With r²SCAN, we obtain for zinc chromate in Cmcm, No. 63 a net moment of 0.00 μB/atom.
With r²SCAN, we obtain for LiCoMnO4 in P4122 a density of 4.76 g/cm³, an energy above competing phases of -39 meV/atom and a cohesive energy of 4.91 eV/atom.
With r²SCAN, we obtain for La3Al5O12 in Ia-3d a lattice thermal conductivity in its best direction at 300 K by the Boltzmann equation in r2SCAN of 7.77 W/(m K).
With r²SCAN, we obtain for BaZrTeO6 in P-31c a volume of 16.2 Å³/atom.
With Boltzmann equation in r2SCAN, we obtain for SrMg2P2 in P-3m1 a share of the lattice thermal conductivity that is tunnelling between modes at 300 K by the Boltzmann equation in r2SCAN of 1.05 %, a ratio of the best direction's lattice thermal conductivity to the worst's at 300 K by the Boltzmann equation in r2SCAN of 1.26, a lattice thermal conductivity in its worst direction at 300 K by the Boltzmann equation in r2SCAN of 6.35 W/(m K), a mean width of the phonons, as a share of their frequency, at 300 K by the Boltzmann equation in r2SCAN of 1.10 %, a mean lattice thermal conductivity at 300 K by the Boltzmann equation in r2SCAN of 7.45 W/(m K) and a mean lattice thermal conductivity in r2SCAN at 300 K in grains of 20 nm of 2.75 W/(m K).
Calculations on a (11-20)-oriented IrCa3O6 surface in R-3, No. 148 with r²SCAN yield a surface energy of 1.09 J/m2.
With r2SCAN+rVV10, we obtain for wurtzite-stannite CdCu2SiSe4 a lattice thermal conductivity in its best direction at 300 K by the Boltzmann equation in r2SCAN of 3.18 W/(m K).
With r²SCAN, we obtain for BeCdS2 in I-42d, No. 122 a density of 4.04 g/cm³, an energy above competing phases of 36 meV/atom and a cohesive energy of 3.67 eV/atom.
Calculations on SnCdF6 in R-3, No. 148 with r²SCAN yield a volume of 15.0 Å³/atom. When it is measured, the volume is 15.06 Å³/atom (diffraction).
With r2SCAN+rVV10, we obtain for Cu2GaAlTe4 in I-4 a bulk modulus of 58 GPa.
Calculations on Sb3AsTe6 in Cm, No. 8 with r2SCAN+D4 yield a volume of 32.0 Å³/atom.
Calculations on palmierite-type Nb2Ba3O8 in R-3m, No. 166 with r2SCANh (remark: without LO-TO splitting) yield a top optical phonon of 870 cm-1.